DFT results

- scandium antimonide [P4/mmm]: r2SCAN V/N 23.8 Å^3/atom; vs measured: ScSb (Fm-3m): volume = 25.05 Å³/atom (diffraction)
- In2Al3N5 [C2/m], -1% biaxial strain in the (001) plane: PET-MAD-S 1.6+D3(BJ) (machine-learned potential) V/N 9.8 Å^3/atom
- Zn3Hg3Se5Te [C2/m]: MACE-MPA-0 (machine-learned potential) V/N 23.9 Å^3/atom
- IrGa4Al [I4/mcm], -3.6% biaxial strain in the (001) plane: PET-MAD-S 1.6 (machine-learned potential) V/N 15.6 Å^3/atom
- C20F18N4 [P-1]: r2SCAN+D3(BJ) V/N 11.6 Å^3/atom
- carbonyl sulfide [R3m]: r2SCAN+D3(BJ) V/N 20.8 Å^3/atom
- NaAcPb2S4 [F222]: r2SCAN V/N 26.8 Å^3/atom
- PtZn2Cu4 [R3m]: PET-OMat-S (machine-learned potential) V/N 13.3 Å^3/atom